DFT results

crystal & symmetry & system & theory & remark & result & measured \\
\hline
monoclinic SrP3 & No. 12 & - & r2SCAN+rVV10 & - & computed direct band gap 0.52 eV & - \\
rhombohedral Ho2FeAl3 & No. 166 & (12-32) slab & r2SCAN+rVV10 & - & electron work function 3.7 eV & - \\
Mn3Co4Ge & R-3m & (01-18) surface & r²SCAN & - & electron work function 4.5 eV & - \\
CaHfN2 & R-3m & - & r²SCAN & - & shear elastic modulus 141 GPa; elastic modulus (E) 337 GPa & - \\
Ta2O2(Se2O5)(SeO3)2 & Pc & window: 120 400 & r2SCAN+rVV10 & - & frequency of the most intense Raman mode in the 120–400 cm⁻¹ range 231 cm-1; Raman efficiency of the most intense line between 120 and 400 cm⁻¹ 235.0 10⁻⁹ per cm and steradian; total Raman efficiency S_tot in the 120–400 cm⁻¹ window without LO lines 1118.8 10⁻⁹ per cm and steradian; integrated intensity of the strongest Raman peak between 120 and 400 cm⁻¹ relative to the whole spectrum 9 %; maximum phonon frequency ω_max at the Gamma point (no NAC) 992 cm-1 & - \\
V5Si3 & I4/mcm & - & r²SCAN & - & average volume per atom 13 Å^3/atom & volume = 13.21 Å³/atom (diffraction) \\
tetragonal ThAsTe & No. 129 & - & r2SCAN+rVV10 & - & magnetic moment per atom 0.0 μB per atom & - \\
CuBe2GaTe4 & I-42m & (111) surface & r²SCAN & may be polar & surface energy per unit area 0.5 J/m² & - \\
LaCdSbO & P4/nmm & - & a thermal average over PBEsol's bands (fitted to HSE06's, with spin-orbit coupling) & - & conduction-band conductivity mass m*σ based on HSE06 band energies 1.109 mₑ & - \\
orthorhombic Hf3InO & No. 63 & - & r2SCAN, from the optical spectrum & - & plasma frequency of the conduction electrons 3.02 eV & - \\
trigonal Y2ZrN3 & No. 164 & - & r²SCAN & - & electrical resistivity of a square nanowire 8 nm wide at 300 K (r2SCAN, with any SOC correction) 36.0 uOhm cm; r2SCAN Drude scattering time τ of electrons at 300 K, including any SOC correction 10.6 fs; Ziman resistivity ρe-ph at T = 77 K (r²SCAN plus SOC correction, if any) 1.32 uOhm cm; ħω_p (r2SCAN, incl. any SOC correction) 4.68 eV; temperature coefficient of resistivity (TCR) due to electron-phonon scattering at 300 K 0.464 % per K; resistivity anisotropy ρ_max/ρ_min (r2SCAN, with any spin-orbit correction) 1.86 & - \\
orthorhombic Ba2Lu2O5 & No. 46 & - & r²SCAN & - & magnetic moment per atom 0.0 μB per atom & - \\